First-principles data

## AgLiHgSiTe4 (I-4)
r2SCAN results
lowest optical phonon at the zone centre (negative if imaginary): 26.21 cm⁻¹

## In2Al4AsP3Sb2 (C2)
PET-OMat-S+D3(BJ) (machine-learned potential) results
volume: 25.0 Å³ per atom

## ZnMoN2 (P63/mmc)
r2SCAN results
hole mass (harmonic mean over directions): 0.796 m_e

## Ba2SrCu3O6 (C2/m), +2.4% biaxial strain in the (100) plane, other dimensions held
r2SCAN results
energy relative to the unstrained cell: 14.34 meV/atom
mean in-plane stress, positive in tension: 6.241 GPa

## YTi2Ir2 (Fmmm)
HISS results
calculated band gap: 0.00 eV

## InGeSbS (P3m1), using the InGeAsS cell parameters
rev-vdW-DF2 results
lowest optical phonon at the zone centre (negative if imaginary): 41.97 cm⁻¹

## Be3HgTe4 (P-43m), (110) in-plane biaxial strain of -1.5%
LDA results
lowest optical phonon at the zone centre (negative if imaginary): 51.38 cm⁻¹

## BaTiIrIn (F-43m)
LDA results
calculated band gap: 0.00 eV

## MgAl2Te4 (P-42m)
PBEsol results
mean electron effective mass: 0.23 electron masses

## scheelite-type BaMoO4 (I41/a), +1.5% biaxial strain in the (001) plane, other dimensions held
PBEsol results
energy relative to the unstrained cell: 3.342 meV/atom
mean in-plane stress, positive in tension: 2.091 GPa

## VHf2S3Se3 (P3m1)
r2SCAN+rVV10 results
volume: 22.3 Å³ per atom

## Rb2BaThSe4 (P2/m)
r2SCAN results
lowest optical phonon at the zone centre (negative if imaginary): 44.62 cm⁻¹
mean electronic relative permittivity: 4.440
long-wavelength refractive index (mean over directions): 2.107

## BaCa3Ge8 (R32), -4.5% strain along [0001], no Poisson relaxation
r2SCAN results
lowest optical phonon at the zone centre (negative if imaginary): -49.00 cm⁻¹

## WMoSi2 (P21/m)
r2SCAN results
density of states within about 0.2 eV of the Fermi level: 0.117 states/eV per atom

## Ti4RuPd (P4/mmm), biaxially strained by -3% in the (001) plane, cell otherwise fixed
r2SCAN results
mean distance to the nearest neighbour: 2.642 Å
shortest distance from Ru to its first shell of neighbours: 2.603 Å
longest distance from Ru to its first shell of neighbours: 2.603 Å

## CsRbSbF5 (Amm2)
PBEsol results
mean electron effective mass: 1.17 electron masses

## LaSbO4 (Cmmm)
vdW-DF-cx results
remark: doubtful: it includes the strain energy of another functional's geometry
formation energy: -2.13 eV per atom

## PdCu (P4/mmm), using the AuCu cell parameters
HISS+SOC results
remark: without LO-TO splitting
highest zone-center phonon frequency: 180 cm⁻¹

## PbBiO2I (I4mm)
WC results
onset of strong absorption (10 per μm): 2.709 eV
reflectance at 589 nm: 28.95 %
refractive index at 589 nm: 3.328
extinction coefficient at 589 nm: 0.082
refractive index at 193 nm: 1.856
extinction coefficient at 193 nm: 1.768

## In6Te3Se2S (P1)
SevenNet-l3i5+D3(BJ) (machine-learned potential) results
shear modulus (Hill average): 11.15 GPa
Young's modulus (Hill average): 28.73 GPa
highest zone-centre vibration of the computed cell: 231.2 cm⁻¹
energy of mixing from In2TeSe and In2TeS in the Cm structure: 0.291 meV/atom
Poisson's ratio (Hill average): 0.288

## Cu2HgSnSe2STe (Cm)
r2SCAN results
density: 6.317 g/cm³
mean distance to the nearest neighbour: 2.423 Å
lattice constant a: 8.327 Å
lattice constant b: 8.332 Å
lattice constant c: 7.083 Å
β of the conventional cell: 125.2 °

## LiBa2NbO6 (Fm-3m)
HSE06 results
calculated band gap: 0.00 eV

## CaMgPd2Ge2 (P-3m1)
PBEsol results
density of states within about 0.2 eV of the Fermi level: 0.430 states/eV per atom
shear modulus (Hill average): 37.12 GPa
Young's modulus (Hill average): 96.25 GPa
elastic constant C11: 176.7 GPa
elastic constant C12: 77.20 GPa
elastic constant C13: 36.23 GPa

## SrSnHgO2Br2 (Cm)
MACE-MPA-0 (machine-learned potential) results
shear modulus (Hill average): 13.48 GPa
Young's modulus (Hill average): 35.28 GPa
Poisson's ratio (Hill average): 0.309
longitudinal speed of sound in a polycrystal: 2.867 km/s
transverse speed of sound in a polycrystal: 1.507 km/s
elastic Debye temperature: 174.1 K

## AlPGeS (P3m1)
rVV10 results
lowest optical phonon at the zone centre (negative if imaginary): 82.92 cm⁻¹

## Na2InLaIBr5 (P1)
r2SCAN results
lowest optical phonon at the zone centre (negative if imaginary): 34.75 cm⁻¹
mean electronic relative permittivity: 3.473
long-wavelength refractive index (mean over directions): 1.864

## TiNbV4 (F-43m), using the TiNbCr4 cell parameters
r2SCAN results
mean distance to the nearest neighbour: 2.564 Å
mean distance from the V site to its 6 nearest neighbours: 2.428 Å

## Zn3CdS4 (Pm-3m)
r2SCAN+D4 results
calculated band gap: 0.00 eV
measured: Cd0.25Zn0.75S (alloy, P63mc): band gap 3.2 eV (film, optical absorption)

## BaRu2GeP (I4mm)
PET-OMat-S (machine-learned potential) results
formation energy: -0.67 eV per atom

## MgSc3Ru2 (P4/mmm)
r2SCAN results
lowest optical phonon at the zone centre (negative if imaginary): 86.30 cm⁻¹

## LiO (P42/mnm), +0.8% uniaxial strain along [100]
HSE06 results
remark: without LO-TO splitting
highest zone-center phonon frequency: 941 cm⁻¹
measured: unstrained LiO (P63/mmc): highest zone-centre phonon 788 cm⁻¹ (powder, Raman)

## In4PSb3 (R3m)
HSE06 results
density of states within about 0.2 eV of the Fermi level: 0.028 states/eV per atom